First-principles data

According to r2SCANh, Bi3HfGeTa11O36 (space group P1, #1) has a computed band gap of 4.2 eV.
According to r²SCAN, a Rh5CuIn4Ga2(001) slab (space group Pmmn, #59) (remark: on the second side of (001), next to Rh) has a barrier to splitting adsorbed H2 in r2SCAN of 0.01 eV, a transition-state energy for splitting H2 in r2SCAN of -0.33 eV and an energy of H2's fragments side by side in r2SCAN of -0.65 eV.
According to r²SCAN, a LiMnPd14S16(10-1) slab (space group C2, #5) has a surface energy of 0.8 J/m².
According to RPBE, a Lu7ZrNiCuGe6(010) slab (space group P-1, #2) (remark: on (010), next to Lu) has a barrier to splitting adsorbed N2 in RPBE of 1.18 eV.
According to r²SCAN, an AuAl(001) slab (space group P21/c, #14) has a surface energy of 0.4 J/m².
At the r2SCAN+rVV10 level, BiMg3Al5Te9 (space group P1, #1) shows an energy of formation of -0.6 eV per atom.
At the r2SCAN0 level, Ba31TmO31N (space group C2/m, #12) (remark: 4f moments left out) shows a net moment of 0.0 μB per atom.
At the r²SCAN level, NbN (space group P4/nmm, #129) shows a volume of 11 Å³ per atom. In experiments on NbN (Fm-3m), the volume is 10.52 Å³/atom (diffraction).
According to HSE, Gd2IrO6 (space group P321, #150) has a computed least direct gap of 1.98 eV.
At the HSE level, PrAcAl2O6 (space group R32) (remark: 4f levels left out) shows a computed least direct gap of 5.21 eV.
At the HSE level, KInSe2 (space group I4/mcm, #140) shows a computed least direct gap of 2.72 eV and a computed band gap with spin-orbit coupling of 2.58 eV. In experiments on KInSe2 (C2/c), the band gap is 2.71 eV (film, UV/visible spectroscopy).
At the r2SCAN+U level, K2VO(P2O7) (space group P212121, #19) shows a density of 2.71 g/cm³ and an energy above competing phases of 8 meV/atom.
According to the study of a defect (r2SCAN+rVV10, against HSE06's band edges), the H interstitial in ordered BeTe0.75Se0.25 (space group I-42m, #121) has a defect's formation energy in mid-gap, under the growth that favours it of 1.88 eV.
According to HSE, LiZnAsO4 (space group R3, #146) has a computed least direct gap of 5.17 eV and a computed band gap with spin-orbit coupling of 5.17 eV.
At the r2SCAN+rVV10 level, the Li interstitial in Mg25SnSe27 (space group Cm, #8) shows a volume that one added Li atom takes up of 15.6 Å³ and a change of the cell's net moment with one Li atom added of 0.95 μB.
According to HSE, BaTi6O12 (space group I4/m) (remark: the magnetic order is undecided) has a largest atomic moment of 0.61 μB, a magnetisation of 0.10 T and a lead of parallel spins over the best other order of -1 meV per magnetic atom.